## cubic cesium lead tribromide [Pm-3m, No. 221], (001)-plane biaxial strain: +1.5%
LAK results
volume: 44 Å³ per atom
experiment: unstrained CsPbBr3 (Pm-3m): volume = 40.45 Å³/atom (diffraction)

## Rb3K3Au2O2 [P-4m2, No. 115], -2.4% [110] uniaxial strain
SevenNet-l3i5 (machine-learned potential) results
volume: 32 Å³ per atom

## YInP2 [P4/mmm, No. 123]
LDA results
formation energy: -0.8 eV per atom

## NaTiNBr [R3m], +1.5% biaxial strain in the (0001) plane
SCAN results
remark: doubtful
density of states within about 0.2 eV of the Fermi level: 0.201 states/eV per atom
spin polarisation near the Fermi level: 98.90 %

## CsRbYTlCl6 [F-43m, No. 216], in the unit cell of CsRbScTlCl6
r2SCAN results
computed band gap: 3.9 eV

## InGa2Al3Sb6 [Pm]
revTPSS results
computed band gap: 0.6 eV

## Ni2NF [P-4m2, No. 115]
PBEsol results
density: 6.213 g/cm³
mean distance to the nearest neighbour: 1.870 Å
lattice constant a: 2.689 Å
lattice constant c: 5.558 Å
mean distance from the F site to its 4 nearest neighbours: 2.075 Å

## InGaSb2 [Ima2]
HSE06 results
remark: doubtful: it includes the strain energy of another functional's geometry
energy relative to the P-4m2 order: 3.530 meV/atom

## anatase-type stannic oxide [I41/amd, No. 141]
MS2 results
computed smallest direct gap: 2.003 eV
experiment: SnO2 (P42/mnm): band gap = 3.6 eV (300 K, optical)

## MgNiTe4 [P21/c, No. 14]
rSCAN results
remark: doubtful: it includes the strain energy of another functional's geometry
formation energy: -0.3 eV per atom

## Al2AsP [P-6m2, No. 187]
PBE+D3(BJ) results
lowest optical phonon at the zone centre (negative if imaginary): -150.5 cm⁻¹

## PbSi5 [C2/m, No. 12]
PBEsol results
mean distance from the Pb site to its 4 nearest neighbours: 2.623 Å

## RuCo2Ni2Si10 [R3m, No. 160], -3% [1-100] uniaxial strain
PBEsol results
lattice constant a: 3.710 Å
lattice constant c: 47.88 Å
density: 5.271 g/cm³
mean distance to the nearest neighbour: 2.290 Å
shortest distance from Co to its first shell of neighbours: 2.262 Å
longest distance from Co to its first shell of neighbours: 2.334 Å

## strontium manganite [P63/mmc, No. 194]
PBE results
volume: 13 Å³ per atom

## HfZrW2Mo2 [Imm2, No. 44], at a pressure of 6 GPa
r2SCAN results
longest distance from W to its first shell of neighbours: 2.674 Å
change in volume: -2.604 %

## 2H-silicon carbide [P63mc, No. 186], (10-10)-plane biaxial strain: +0.75%
PBEsol results
lowest optical phonon at the zone centre (negative if imaginary): 253.1 cm⁻¹
mean electronic relative permittivity: 7.197
long-wavelength refractive index (mean over directions): 2.683
experiment: unstrained SiC (2H, P63mc): refractive index = 2.6686 (at 500 nm); unstrained SiC (P63mc): electronic permittivity = 6.84 (along c, long-wavelength limit of Cauchy fit to measured indices)

## HfTi2VO8 [Cmmm], +1.6% biaxial strain in the (010) plane
LDA results
largest spin moment on one atom: 0.811 μB
mean in-plane stress, positive in tension: 9.720 GPa

## NiNbO3 [P1, No. 1]
r2SCAN results
largest spin moment on one atom: 1.520 μB

## In2AlNAs2 [P3m1, No. 156], at a pressure of 4.5 GPa
PBE results
volume: 21 Å³ per atom

## MgZnO2 [P4/mmm], +2% uniaxial strain along [100]
PET-OMAD-S (machine-learned potential) results
remark: without LO-TO splitting
highest zone-center phonon frequency: 513 cm⁻¹

## ScB5N6 [Cm, No. 8]
LAK results
computed smallest direct gap: 3.719 eV

## platinum ditelluride [P-3m1, No. 164]
WC results
density of states within about 0.2 eV of the Fermi level: 0.421 states/eV per atom

## HgZnS2 [Cm, No. 8], (010)-plane biaxial strain: +0.75%
SevenNet-l3i5 (machine-learned potential) results
volume: 24 Å³ per atom

## ZrNb2N3 [I4/mmm, No. 139]
rev-vdW-DF2 results
remark: doubtful: it includes the strain energy of another functional's geometry
formation energy: -1.5 eV per atom

## Al3AsBi2 [P3m1, No. 156]
PET-OMat-S (machine-learned potential) results
lowest optical phonon at the zone centre (negative if imaginary): 33.46 cm⁻¹

## potassium nonachlorodimolybdate(III) [P63/mmc, No. 194], (0001)-plane biaxial strain: +3.6%
PBE results
strain normal to the (0001) plane: -1.300 %

## Si2N2O [Cmc21], +1.2% uniaxial strain along [010]
PBE results
energy relative to the unstrained cell: 1.138 meV/atom
uniaxial stress, positive in tension: 2.676 GPa

## ZrTi3O8 [Cm, No. 8], (010)-plane biaxial strain: -1.5%
SevenNet-0+D3(BJ) (machine-learned potential) results
volume: 12 Å³ per atom

## TaMoS2Se2 [Pm, No. 6]
LDA results
density of states within about 0.2 eV of the Fermi level: 0.542 states/eV per atom

## δ′-niobium mononitride [P63/mmc, No. 194], (0001)-plane biaxial strain: +1%
PBEsol results
density of states within about 0.2 eV of the Fermi level: 0.220 states/eV per atom
mean Fermi velocity: 4.751 10⁵ m/s
energy relative to the unstrained cell: 4.670 meV/atom
mean in-plane stress, positive in tension: 7.185 GPa

## α-quartz germania [P3221, No. 154]
HSE06 results
computed smallest direct gap: 5.181 eV
experiment: band gap = 6.6 eV (hexagonal, quartz type)

## Al4PAs2Sb [Pmm2, No. 25], (001)-plane biaxial strain: +2%
LDA results
mean electron effective mass: 0.26 electron masses